{"formula": "ZnPb2H6", "sg": "I4/mmm", "xc": "LDA", "theoretical band gap Eg [eV]": 0.00}
{"formula": "NaFeN", "sg": "P63mc", "case": "+0.5% biaxial strain in the (10-10) plane", "xc": "PBEsol", "theoretical band gap Eg [eV]": 0.29}
{"formula": "Pb2CaSb2", "sg": "P-3m1", "xc": "PET-MAD-S 1.6 (machine-learned potential)", "remark": "without LO-TO splitting", "ω_max(Γ) [cm-1]": 120}
{"formula": "Ag2CaGeO4", "sg": "I-42m", "xc": "PBEsol", "softest optical mode frequency at q = 0 (negative if unstable) [cm-1]": 29.02}
{"formula": "SnZrS4", "sg": "Cmmm", "xc": "PBE", "remark": "without LO-TO splitting", "ω_max(Γ) [cm-1]": 365}
{"formula": "Zn2SrN2", "sg": "P2/m", "case": "under uniaxial strain of -0.8% in the [100] direction", "xc": "rev-vdW-DF2", "volume [A^3/atom]": 15.0}
{"formula": "MoVS4", "sg": "P-6m2", "case": "+2% uniaxial strain along [1-100], other dimensions held", "xc": "rev-vdW-DF2", "density of electronic states g(E) within roughly 0.2 eV on either side of the Fermi level [states/eV per atom]": 0.328, "near-EF spin polarization [%]": -39.15, "largest atomic spin magnetic moment [μ_B]": 0.689, "strain energy [meV atom⁻¹]": 3.929, "σ_uniaxial (tensile > 0) [GPa]": 3.776}
{"formula": "VTaTiSi6", "sg": "P2", "case": "+2% (100) biaxial strain", "xc": "r2SCAN", "remark": "doubtful", "strain energy [meV atom⁻¹]": 15.06}
{"formula": "Fe3CoNi8", "sg": "P2/m", "case": "+3% biaxial strain in the (010) plane, other dimensions held", "xc": "LDA", "average nearest-neighbor distance ⟨dNN⟩ [Å]": 2.459, "smallest first-neighbour distance of nickel [Å]": 2.460, "largest Ni–ligand distance in the first coordination shell [Å]": 2.530}
{"formula": "NbTaC", "sg": "P3m1", "case": "under uniaxial strain of +2.4% in the [1-100] direction", "xc": "PET-OMAD-S (machine-learned potential)", "volume [A^3/atom]": 13.9}
{"formula": "NbGaC2", "sg": "R3m", "xc": "MACE-MPA-0 (machine-learned potential)", "polycrystalline shear modulus in the Voigt-Reuss-Hill approximation [GPa]": 35.33, "Hill Young's modulus EH [GPa]": 94.99, "single-crystal elastic constant C11 [GPa]": 184.6, "single-crystal elastic constant C12 [GPa]": 92.17, "single-crystal elastic constant C13 [GPa]": 75.89, "single-crystal elastic constant C33 [GPa]": 106.0}
{"formula": "PtCo3Fe4", "sg": "Cmmm", "case": "under uniaxial strain of +2% in the [010] direction", "xc": "MACE-MPA-0 (machine-learned potential)", "strain energy [meV atom⁻¹]": 1.351, "σ_uniaxial (tensile > 0) [GPa]": 1.668}
{"formula": "zinc-blende indium mononitride", "xc": "PBE", "polycrystalline shear modulus in the Voigt-Reuss-Hill approximation [GPa]": 52.10, "Hill Young's modulus EH [GPa]": 136.7, "energy difference ΔE with respect to the wurtzite phase [meV atom⁻¹]": 9.71, "ν_VRH": 0.312, "estimated Vickers hardness (empirical correlation) [GPa]": 7.868, "longitudinal wave velocity of the polycrystalline aggregate [km/s]": 5.357, "observed": "InN (P63mc): Vickers hardness = 11.2 GPa"}
{"formula": "tetrataenite (NiFe)", "xc": "MEAM (force field)", "single-crystal elastic constant C44 [GPa]": 81.33, "ν_VRH": 0.326, "longitudinal wave velocity of the polycrystalline aggregate [km/s]": 5.761, "polycrystalline shear wave velocity [km/s]": 2.930, "ΘD (elastic) [K]": 432.9, "observed": "NiFe (alloy, Fm-3m): Debye temperature = 419 K (from elastic constants, from low-temperature single-crystal elastic constants)"}
{"formula": "Pb2BiNbO6", "sg": "Pmm2", "xc": "PBE", "effective mass of electrons [mₑ]": 0.58}
{"formula": "CoTiGe", "sg": "P-62m", "case": "+1.2% (11-20) biaxial strain", "xc": "PBE", "remark": "doubtful", "strain perpendicular to the (11-20) plane [%]": -1.099}